First-principles data

Crystal; Space group; System; Theory; Remark; Highest zone-center phonon [cm-1]; observed
trigonal Ag2AsIPb; #156; (0001) biaxial strain, ε = +1.5%; PBEsol; without LO-TO splitting; 193; -
orthorhombic YScIn2N4 (yttrium scandium indium nitride); #47; under uniaxial strain of +2% in the [001] direction; PBEsol; without LO-TO splitting; 546; -
rhombohedral In2O3 (indium oxide); #160; -; PBEsol; without LO-TO splitting; 593; In2O3 (cubic bixbyite, Ia-3): highest zone-centre phonon = 636.2 cm⁻¹ (single crystal, 10 K, Raman spectroscopy)
monoclinic NbW3Si8 (niobium tungsten silicide); #12; -; MACE-MPA-0 (machine-learned potential); without LO-TO splitting; 398; -
trigonal Pb3S2Se; #164; under uniaxial strain of +1.5% in the [0001] direction; PBEsol; without LO-TO splitting; 228; -
In2SbBi; R3m; -; PBEsol+D3; without LO-TO splitting; 177; -
rhombohedral La2TiScO6 (lanthanum titanium scandium oxide); #148; -; SevenNet-l3i5 (machine-learned potential); without LO-TO splitting; 611; -
trigonal ordered CdSe0.25Te0.75; #156; -; r2SCAN; without LO-TO splitting; 183; -
ZrN; P63/mmc; +3% biaxial strain in the (0001) plane; LDA; without LO-TO splitting; 653; -
tetragonal ordered InP0.5Sb0.5; #115; same cell size and shape as In2PAs; MACE-MPA-0+D3(BJ) (machine-learned potential); without LO-TO splitting; 341; -
hexagonal close-packed Ir; -; at p = 20 GPa; GFN1-xTB (tight binding); without LO-TO splitting; 143; -
InSc2AlS6; R3; -; MACE-MPA-0 (machine-learned potential); without LO-TO splitting; 323; -